Simulation summary

At the DFT (PBEsol) level, HfRuCrN3 (space group I4mm) shows a density of 10.40 g/cm³, a mean distance to the nearest neighbour of 2.061 Å, a lattice constant a of 3.051 Å, a lattice constant c of 12.82 Å and a mean distance from the Cr site to its first shell of neighbours of 1.908 Å.
At the DFT (PBE) level, Pr6Co16Ge6Si (space group #225) shows a lattice constant a of 12.11 Å.
At the rSCAN level, TaNbC (space group P3m1) (+4.5% biaxial strain in the (10-10) plane) (remark: doubtful: the k-mesh, or the interpolation on it, may be too coarse) shows a density of states within about 0.2 eV of the Fermi level of 0.280 states/eV per atom.
At the MACE-MPA-0 (machine-learned potential) level, Cd3Zn3S5Se (space group #156) shows a volume of 23.7 Å³/atom.
In experiments on Si (Fd-3m), the shear modulus is 66.6 GPa (isotropic aggregate from single-crystal data) and the Young's modulus is 160 GPa (roughly). At the DFT (PBEsol) level, simple cubic silicon shows a density of states within about 0.2 eV of the Fermi level of 0.425 states/eV per atom, a mean Fermi velocity of 13.39 10⁵ m/s, a shear modulus (Hill average) of 25.82 GPa, a Young's modulus (Hill average) of 71.75 GPa, an elastic constant C11 of 209.3 GPa and an elastic constant C12 of 57.33 GPa.
According to DFT (PBEsol), Ni3Sn2Bi2 (space group #8) (uniaxial strain ∥ [100]: +1%) has a density of states within about 0.2 eV of the Fermi level of 0.446 states/eV per atom, an energy relative to the unstrained cell of 0.702 meV/atom and a uniaxial stress, positive in tension of 1.193 GPa.
At the DFT (PBE) level, Ta2TiSi6 (space group #21) (uniaxial strain ∥ [010]: -2%) shows a density of states within about 0.2 eV of the Fermi level of 0.229 states/eV per atom.
At the SevenNet-l3i5 (machine-learned potential) level, AuAg2NiIn (space group #160) shows a shear modulus (Hill average) of 17.21 GPa, a Young's modulus (Hill average) of 48.97 GPa, an elastic constant C11 of 111.8 GPa, an elastic constant C12 of 87.48 GPa, an elastic constant C13 of 103.5 GPa and an elastic constant C33 of 190.0 GPa.
At the PET-OMAD-S+D3(BJ) (machine-learned potential) level, Cs2TlBiBr6 (space group #225) shows a volume of 38.9 Å³/atom.
According to mBJ, AlLuO3 (space group #164) has a hole mass (harmonic mean over directions) of 1.661 m_e.
At the RPBE level, calcium titanate (space group #38) shows a hole mass (harmonic mean over directions) of 1.335 m_e.
According to MACE-MPA-0 (machine-learned potential), TaNb2N3 (space group P-6m2) (-2% uniaxial strain along [11-20]) has an energy relative to the unstrained cell of 7.222 meV/atom and a uniaxial stress, positive in tension of -10.63 GPa.
According to r2SCAN meta-GGA, CaIn2 (space group #194) (-2.4% biaxial strain parallel to (0001)) has a strain normal to the (0001) plane of 1.215 %.
At the rigid-ion Morse (force field) level, Ba2SrZr3O9 (space group #164) shows a volume of 14.6 Å³/atom.
At the DFT-LDA level, ordered Mg0.4Zn0.6O (space group #44) (+0.5% biaxial strain parallel to (001)) shows a mean electron effective mass of 0.25 m_e.
At the r2SCAN+rVV10 level, PtNiSi2 (space group P4mm) (+3% uniaxial strain along [100]) shows a volume of 13.1 Å³/atom.